Calculated properties

compound, space group, case, method, remark, result, expt.
ilmenite NiTiO3, R-3, "lead-for-titanium substitution (Pb_{Ti}), 1 in 8", hybrid DFT (HSE06), not the ground state, unit-cell parameter a 5.072 Å; lattice constant c 13.84 Å; mean dopant–neighbour distance over the 6 closest atoms 2.153 Å; volume change per atom 2.374 %, -
Li2O, P42/mnm, "(001) surface, 13.8 Å film", r²SCAN+D4, -, valence band maximum below the vacuum level 5.13 eV, -
BaCuBSe3, C2/m, "(001) surface, 7.1 Å film", HISS+SOC, -, theoretical smallest valence-to-conduction band gap at the same k-point 2.359 eV, -
CoPt8, I4/mmm, "(100) surface, 12.4 Å film", hybrid DFT (HSE06), -, net magnetic moment μ 0.61 μB/atom, -
monoclinic ZnWO4(010) slab, P21/c, 7.0 Å film, PET-OMat-S (machine-learned potential), -, specific surface energy 0.57 J/m^2, -
Fr2WF6, Fm-3m, "Sb substituting for W, 1 in 4", MS2, doubtful: it includes the strain energy of another functional's geometry, ΔE_sub -1.63 eV, -
PdBiAs, P213, "(001) surface, 6.3 Å film", DFT-PBEsol, -, work function φ 4.33 eV, -
monoclinic In7As3Sb4, C2/m, "mercury-for-indium substitution (Hg_{In}) (next to 1 As and 5 Sb), 1 in 21", rev-vdW-DF2, doubtful: it includes the strain energy of another functional's geometry, ΔE_sub 0.39 eV, -
rhombohedral Ni4Zn(10-11) slab, R-3m, 4.3 Å film, HISS, "doubtful: the cells may differ in a second way, such as a distortion that only some of them made, so their differences needn't come from the stated change", work function φ 4.12 eV, -
orthorhombic Na3Ca2TaO6(001) slab, Fddd, 14.6 Å film, DFT (r2SCAN), -, specific surface energy 1.11 J/m^2, -
rhombohedral Ba2Mg17, R-3m, -, r²SCAN+SOC, -, "near-Fermi-level density of states (DOS, window half-width ≈ 0.4 eV) 0.478 states/eV per atom", -
tetragonal MgY8S4, I4/m, -, DFT (r2SCAN), -, "near-Fermi-level density of states (DOS, window half-width ≈ 0.4 eV) 0.689 states/eV per atom", -
tetragonal Hf2NiAg3, P4mm, -, AM05, -, theoretical VBM–CBM gap 0.00 eV, -
Sr2OTe, P4/nmm, "P substituting for Te, 1 in 8", r²SCAN+rVV10, -, net spin magnetization integrated over the cell 1 μB, -
A15 V3Al, -, "rhenium-for-aluminum substitution (Re_{Al}), 12.5% Re", r²SCAN+SOC, -, "near-Fermi-level density of states (DOS, window half-width ≈ 0.4 eV) 1.272 states/eV per atom", -
trigonal K2AgCoH6, P-3m1, -, AM05, -, theoretical largest eigenvalue gap in the neighborhood of the Fermi level 1.553 eV; theoretical electronic gap between occupied and empty levels 1.553 eV, -
Pb6STeSe4, Cm, -, hybrid DFT (HSE06), -, average distance from Te to its 6 nearest neighbors 3.203 Å; average distance from Se to its 6 nearest neighbors 3.093 Å, -
4Hc-TaSe2, P63mc, "bismuth-for-tantalum substitution (Bi_{Ta}) (site 1 of 2), 1 in 12", r²SCAN+rVV10, -, "near-Fermi-level density of states (DOS, window half-width ≈ 0.4 eV) 0.601 states/eV per atom", -
LaAuIn, Pnma, "(010) surface, 9.6 Å film", PET-OMAD-S (machine-learned potential), -, specific surface energy 0.89 J/m^2, -
orthorhombic RuPd5GeSi2, Amm2, -, DFT (r2SCAN), -, "near-Fermi-level density of states (DOS, window half-width ≈ 0.2 eV) 0.431 states/eV per atom", -
tetragonal UIr2Si2(100) slab, P4/nmm, 8.1 Å film, rVV10, not the ground state; doubtful: it includes the strain energy of another functional's geometry, specific surface energy 1.85 J/m^2, -
HfGeTe, P4/nmm, "(100) surface, 3.8 Å film", hybrid DFT (HSE06), doubtful, work function φ 4.34 eV, -
Hf6CN, P-31c, "neutral C interstitial, 32-atom cell, from the pure elements", vdW-DF3-opt2, doubtful: it includes the strain energy of another functional's geometry, ΔEf -1.76 eV, -
rhombohedral BaIrNiCu, R3m, "silver-for-iridium substitution (Ag_{Ir}), 1 in 8", DFT (r2SCAN), -, ΔE_sub 0.47 eV, -
HgGa2Se3Te, P1, "neutral Ga vacancy (site 2 of 2), 35-atom cell, from the pure elements", hybrid DFT (HSE06), -, ΔEf 3.09 eV, -
rhombohedral Sc4Pt2AuAg(11-20) slab, R-3m, 11.7 Å film, HISS, -, theoretical VBM–CBM gap 0.00 eV, -
Pd, Fm-3m, "Ti substituting for Pd, 1 in 27", rMS-RPBEl, -, ΔE_sub -3.51 eV, -
tetragonal Nb2Mo(001) slab, I4/mmm, 14.6 Å film, SevenNet-0 (machine-learned potential), -, specific surface energy 2.76 J/m^2, -
tetragonal Rh5Ge7, I4mm, "neutral missing rhodium atom (v_{Rh}) (5-fold site), 36-atom cell, Ge-rich", PET-OMAD-S (machine-learned potential), -, ΔEf 1.39 eV, -
orthorhombic RuGa2, Fddd, -, SCAN, doubtful: it includes the strain energy of another functional's geometry, ΔEf -0.49 eV per atom, "formation enthalpy -123 kJ/mol (give or take 0.017, by direct synthesis calorimetry)"
Ti2PdSi2, P4/mbm, "(100) surface, 9.3 Å film", hybrid DFT (HSE06), -, work function φ 3.69 eV, -
orthorhombic AgCNS, -, "iron-for-silver substitution (Fe_{Ag}), 1 in 8", AM05, -, net spin magnetization integrated over the cell 3 μB; largest atomic spin magnetic moment 2.702 μB, -